Calculated properties

Crystal  Symmetry  System  Method  Remark  Result  expt.
Ir2NbTiCa  I-4m2, tetragonal  substitutional Hf on the Ca site, 1 in 5  HSE06  -  substitution energy 0.4 eV  -
AgZrHf  P4/nmm, tetragonal  (100) surface, 7.7 Å film  r2SCAN+rVV10+SOC  -  density of states within about 0.2 eV of the Fermi level 0.817 states/eV per atom  -
Cu3Si  C2/m, monoclinic  neutral vacant Si site, 32-atom cell, Cu-rich  HSE06  doubtful: it includes the strain energy of another functional's geometry  formation energy 0.4 eV  -
Al5FeHf  P4/mmm, tetragonal  substitutional Mo on the Fe site, 1 in 4  r2SCAN  -  substitution energy 1.3 eV  -
monoclinic 1T'-WTe2  -  isolated sheet, 4 layers  optB88-vdW  -  density of states within about 0.2 eV of the Fermi level 0.187 states/eV per atom  -
Zn4Pt4La3  C2/m, monoclinic  substitutional Cd on the Zn site, 1 in 12  N12  doubtful: it includes the strain energy of another functional's geometry  substitution energy 0.4 eV  -
Ti3C2N  C2/m  Mo substituting for Ti (site 2 of 2), 1 in 15  r2SCAN  -  substitution energy 2.3 eV  -
CrSeBr  P3m1  neutral Se vacancy, 27-atom cell, from the pure elements  r2SCAN  doubtful: it includes the strain energy of another functional's geometry  formation energy 2.7 eV  -
AlIrBa2  R3m, rhombohedral  -  HSE12s  -  volume 37 Å³/atom  -
Cr3Zr2Si  P63/mmc, hexagonal  -  r2SCAN+rVV10  -  density of states within about 0.4 eV of the Fermi level 0.861 states/eV per atom  -
double perovskite NbLa2LiO6  -  (010) surface, 5.8 Å film  HSE06  -  electron affinity 1.4 eV  -
NbWMoS6  P3m1  Se substituting for S (site 1 of 6), 1 in 24  HSE12  -  density of states within about 0.4 eV of the Fermi level 0.194 states/eV per atom  -
VTe4  P4/nbm, tetragonal  isolated sheet, 2 layers  r2SCAN+D3(BJ)  -  work function 5.0 eV  -
Y3AuZn2Al2Ga  Amm2  -  MACE-MPA-0 (machine-learned potential)  -  transverse speed of sound in a polycrystal 2.636 km/s; elastic Debye temperature 318.1 K  -
HgRbSbSe3  P21/c, monoclinic  -  r2SCAN  -  lattice constant a 7.882 Å; lattice constant b 11.43 Å; lattice constant c 9.009 Å; β of the conventional cell 106.6 °  a = 7.758, b = 11.234, c = 8.849 Å (X-ray diffraction, on the paper's own axes)
IrRh  Pmmn  (010) surface, 11.4 Å film  r2SCAN  -  surface energy 2.9 J/m2  -